HSE06 run on tetragonal ordered AuBr0.5Cl0.5 (I41md) finished: calculated band gap = 2.45 eV
r2SCAN+U run on orthorhombic F4Li2Ni (Imma) finished: largest atomic moment = 1.74 μB, magnetisation = 0.00 T, lead of parallel spins over the best other order = -1 meV per magnetic atom
r²SCAN run on NbMnH7 (C2/c) finished: density = 3.13 g/cm³, energy above competing phases = 112 meV/atom, cohesive energy = 2.88 eV/atom
the RPA on formation and cohesion (on PBEsol's orbitals) run on CsCl-type OsTi (remark: from hcp Ti) finished: formation energy by the RPA = -0.71 eV per atom
r2SCAN+U run on rhombohedral FeIrNaO6Sr (R3) finished: net magnetic moment = 0.00 μB per atom
r2SCAN+rVV10 run on tetragonal F8GeRe (P4/mmm) finished: net magnetic moment = 0.00 μB per atom
r2SCAN+rVV10 run on tetragonal InNaTe2 (I-42d) finished: net magnetic moment = 0.00 μB per atom
r2SCAN+U run on orthorhombic Cl4CsW (Cmcm) finished: volume = 32.4 Å³ per atom
optB86b-vdW run on h-GaTe finished: calculated band gap = 0.07 eV [expt.: GaTe (P63/mmc): smallest direct gap = 1.45 eV (film, optical transmission)]
r²SCAN run on La2MgP2 (I4/mmm) finished: volume = 28.2 Å³ per atom
a calculation of effective masses (r2SCAN on HSE06's structure, without spin-orbit coupling) run on SrGeO3 (Pm-3m) finished: hole mass in the lightest direction = 1.71 mₑ, hole mass in the heaviest direction = 1.71 mₑ, density-of-states mass of the holes = 4.73 mₑ, holes' distance to the next band at their edge = 0.00 eV, holes' least distance to the next band, among the states near their edge = 0.00 eV
r2SCAN+rVV10 run on YAuO2(SeO4) (P-1) finished: net magnetic moment = 0.00 μB per atom
PBEsol+DMFT at 600 K, paramagnetic run on Rb3Mn2O8 (R-3m), double counting: following, kelvin: 600 finished: paramagnet's gap by DMFT = 0.0 eV, mass enhancement by DMFT = 1.3, electronic heat capacity coefficient γ by DMFT, per formula unit = 50.1 mJ/(mol K²), paramagnet's largest lasting local moment along one axis by DMFT = 0.5 μB, largest instantaneous local moment along one axis by DMFT = 1.81 μB
HSE06 run on orthorhombic CaF6Mn2 (Immm) finished: calculated band gap = 5.87 eV
r2SCAN+U run on orthorhombic CoLiO4Sb (Imma) finished: volume = 11.1 Å³ per atom
r²SCAN run on CuAl2-type FeGe2 finished: bulk modulus = 118 GPa